First-principles data

DFT (PBE) run on SnGe (Imm2), +0.5% biaxial strain in the (001) plane finished: unit-cell parameter a = 4.409 Å, b lattice parameter = 13.18 Å, lattice parameter c = 6.194 Å, ρ_calc = 5.297 g/cm³, avg. NN distance r_NN = 2.602 Å, minimum distance from Sn to its nearest neighbors = 2.692 Å
rev-vdW-DF2 run on 3R-tungsten diselenide finished: bulk modulus B = 50 GPa [measured: WSe2 (P63/mmc): bulk modulus 72 GPa]
PBE+D3(BJ) run on PdS2 (Pbca), -3% uniaxial strain along [001] (remark: doubtful: the k-mesh, or the interpolation on it, may be too coarse) finished: avg. NN distance r_NN = 2.169 Å, minimum distance from S to its nearest neighbors = 2.080 Å, average lateral strain = 0.474 %
DFT-LDA run on MgCd2ZnTe4 (Cm) finished: electron effective mass m* = 0.09 m_e
DFT (PBE) run on AgMgB₂ (P-6m2), pressurized to 6 GPa finished: volume = 12.2 A^3/atom
SevenNet-0+D3(BJ) (machine-learned potential) run on gadolinium aluminate (P3m1) finished: lowest zone-center optical phonon frequency (negative if imaginary) = 131.0 1/cm
DFT (PBEsol) run on α-V2O5 (Pmmn) finished: volume = 12.5 A^3/atom [measured: volume 12.65 Å³/atom (diffraction)]
DFT-LDA run on Ga₅SbSe₂Te₇ (P3m1) finished: density of electronic states g(E) within roughly 0.4 eV on either side of the Fermi level = 0.399 states/eV per atom
r²SCAN+D3(BJ) run on LuYSe₂F₂ (R-3m), (0001) plane strained biaxially by +0.8% finished: theoretical lowest direct bandgap = 3.222 eV
DFT (PBEsol) run on MnTe (P63/mmc), -1% uniaxial strain along [11-20] (remark: not the ground state; doubtful) finished: volume = 20.7 A^3/atom [measured: unstrained MnTe (Fm-3m): volume 26.73 Å³/atom (diffraction)]
hybrid DFT (HSE06) run on TiSnBa₂O₆ (Fm-3m) finished: theoretical lowest direct bandgap = 4.274 eV
DFT (PBE) run on Ga₄Ag₃ (Amm2) finished: density of electronic states g(E) within roughly 0.2 eV on either side of the Fermi level = 0.333 states/eV per atom
HSE06@PBE run on In6Ga2Se5S3 (P3m1), +3% uniaxial strain along [1-100], other dimensions held finished: theoretical lowest direct bandgap = 0.846 eV
PBEsol0 run on gamma-gallium selenide (R3m), under biaxial strain of +1.5% in the (0001) plane, other dimensions fixed finished: theoretical E_gap = 1.69 eV [measured: unstrained GaSe (R3m): band gap 2.0 eV]
rSCAN run on strontium aluminum niobate (P4/mmm), (100) plane strained biaxially by -3% finished: elastic strain energy = 29.60 meV per atom, average of the two in-plane principal stresses (tension taken as positive) = -13.49 GPa
GW (G₀W₀@PBE) run on Al₃P₂As (P3m1) finished: theoretical E_gap = 1.95 eV